Crystal & Space group & Functional & V/N [Å3/atom] & lab value \\
\hline
orthorhombic AuAg₂Ba₅O & Cmc2₁ & r2SCAN & 37.7 & - \\
hexagonal HgBaO₂ & P6₃22 & r2SCAN & 21.2 & volume 20.59 Å³/atom (diffraction) \\
monoclinic C₈H₇CuO₂S & Pc & r2SCAN+rVV10 & 9.9 & volume 10.53 Å³/atom (293 K, diffraction) \\
rhombohedral PuKBr₆ & R-3 & r2SCAN+U & 37.9 & - \\